DFT (PBE) run on Pt₄SSe₄Te₃ in P3m1 finished: calculated band gap = 0.00 eV
DFT (PBE) run on RbFeTe₂ in C2/c finished: calculated band gap = 0.29 eV
DFT (PBE) run on HfWN₂ in P6̄m2, -1.6% uniaxial strain parallel to [0001] finished: calculated band gap = 0.00 eV
rev-vdW-DF2 run on WMo₃Se₂Te₆ in P3m1, +4.5% (0001) biaxial strain, out-of-plane dimension fixed (remark: doubtful: the gap is so narrow that the bands may be crossed or inverted) finished: calculated band gap = 0.06 eV
GW (G₀W₀@LDA) run on YNbO₄ in P4̄m2 finished: calculated band gap = 2.93 eV; vs experiment: YNbO4 (C2/c): optical gap = 4.3 eV (luminescence excitation spectrum)
PBE+SOC run on ordered W₀.₅Mo₀.₅Te₂ in P6̄m2, +3% (0001) biaxial strain, out-of-plane dimension fixed finished: calculated band gap = 0.41 eV
GW (G₀W₀@PBEsol) run on SnSi7 in Pmm2 (remark: doubtful: the step to a band edge, which was taken from another method's bands, may not hold here) finished: calculated band gap = 0.68 eV
hybrid DFT (HSE06) run on CdZnSn₂O₆ in R3 finished: calculated band gap = 2.73 eV
DFT (r2SCAN) run on Cd₃SeTe₂ in P3m1, P3m1 ordering, 33% unlike pairs finished: calculated band gap = 0.79 eV
LDA (VWN) run on SnSe2, sheet finished: calculated band gap = 0.66 eV
DFT-LDA run on InPbTe₂ in P4/mmm finished: calculated band gap = 0.00 eV
GW (G₀W₀@PBE) run on CsPbCl₂Br perovskite in P4/mmm, uniaxially strained by -3% along [100], zero transverse strain finished: calculated band gap = 2.44 eV; vs experiment: unstrained CsPbCl2Br (alloy, Pnma): band gap = 2.88 eV
GW (G₀W₀@PBE) run on InGaO3 in R3c, +1.6% biaxial strain in the (0001) plane finished: calculated band gap = 2.82 eV; vs experiment: unstrained InGaO3 (β-Ga2O3 type, C2/m): band gap = 3.3 eV (approximate)
HSE06@PBE run on K₃Sb in P6₃/mmc, external pressure of 2 GPa finished: calculated band gap = 1.22 eV; vs experiment: K3Sb (hexagonal, P63/mmc): band gap = 1.1 eV (n-type photocathode)
DFT (r2SCAN) run on Au2ZnSiS4 in I-42m, at 2 GPa finished: calculated band gap = 0.86 eV
DFT-LDA run on LuYAl2O6 in Fm-3m finished: calculated band gap = 2.89 eV
DFT-LDA run on Mg₄SnGeSi₂O₁₂ in P1, biaxially strained by +1% in the (100) plane finished: calculated band gap = 2.72 eV
DFT (PBEsol) run on CrWN2 in Pmm2 finished: calculated band gap = 0.00 eV
LDA (VWN) run on t-HfO₂ finished: calculated band gap = 4.47 eV; vs experiment: HfO2 (P21/c): band gap = 5.9 eV
HSE06@PBE run on Cs₂CdSnCl₆ in P4/mmm, keeping the Cs₂PbSnCl₆ lattice finished: calculated band gap = 1.32 eV
DFT (r2SCAN) run on ScLaBiFeO₆ in R3, -0.75% uniaxial strain parallel to [0001] (remark: not the ground state) finished: calculated band gap = 1.85 eV
DFT (PBEsol) run on orthorhombic perovskite BaTiO₃ finished: calculated band gap = 2.08 eV; vs experiment: BaTiO3 (P4mm): band gap = 3.2 eV (undoped)
DFT-LDA run on Co2B in I4/mcm, on the lattice of Mo2B finished: calculated band gap = 0.00 eV
hybrid DFT (HSE06) run on ordered ZnS₀.₄Se₀.₆ in I4̄m2, biaxially strained by +0.5% in the (100) plane finished: calculated band gap = 2.50 eV; vs experiment: ZnS0.4Se0.6 (alloy, F-43m): band gap = 2.83 eV (film, optical transmittance)
DFT-LDA run on NbRu₂Al in Fm3̄m finished: calculated band gap = 0.00 eV
DFT (PBEsol) run on perovskite KTaO₃ finished: calculated band gap = 2.14 eV; vs experiment: band gap = 3.5 eV (powder, diffuse reflectance)
DFT (PBEsol) run on CoAg₂Cu in Pmm2, biaxially strained by -3% in the (001) plane finished: calculated band gap = 0.00 eV
DFT (PBEsol) run on AlTiNbO₆ in P4₂nm, +2% uniaxial strain parallel to [110] finished: calculated band gap = 1.91 eV
DFT-LDA run on GeBiSbTe4 in R3m, -1.5% biaxial strain in the (0001) plane finished: calculated band gap = 0.15 eV; vs experiment: unstrained GeBiSbTe4 (trigonal, R-3m): band gap = 0.2 eV
DFT (PBE) run on rock-salt TiN in Fm-3m, +1.5% biaxial strain in the (110) plane finished: calculated band gap = 0.00 eV; vs experiment: unstrained TiN (rock-salt (B1), Fm-3m): band gap = 0 eV (a metal, no gap)
DFT (PBE) run on GaS, sheet, +6% uniaxial strain in its plane, at right angles to a shortest lattice vector finished: calculated band gap = 1.72 eV
DFT (PBEsol) run on Rb₂TeO₃ in C2/m, biaxially strained by +1% in the (010) plane finished: calculated band gap = 3.54 eV